Simulation summary

Within r2SCAN+rVV10, KPd2InGe in P4/nmm is found to have a formation energy of -0.40 eV atom⁻¹.

Within optB86b-vdW, triclinic Sr3ZnIn8I32 in P1, #1 is found to have a formation energy of -0.70 eV atom⁻¹.

Within r²SCAN, Si2ON2 in Ima2 is found to have a formation energy of -1.82 eV atom⁻¹. Experiment gives Si2ON2 (Cmc21) a formation enthalpy of -888 kJ/mol, or -1.84 eV/atom (powder, 298.15 K, Knudsen-cell mass spectrometry).

monoclinic TaSeI in C2/m, #12 was studied in vdW-DF-cx, where its formation energy equals -0.63 eV atom⁻¹.

monoclinic Be11Al2Si11P24 in C2, #5 was studied in LAK, where its formation energy equals -0.45 eV atom⁻¹.

cubic La2Pd6Be in Fm-3m, #225 was studied in r²SCAN, where its formation energy equals -0.82 eV atom⁻¹.

rhombohedral Li2Ta4O11 in R-3c, #167 was studied in r2SCANh, where its formation energy equals -3.00 eV atom⁻¹.

NaLi2VSi4O12 in P21 was studied in r²SCAN, where its formation energy equals -2.80 eV atom⁻¹.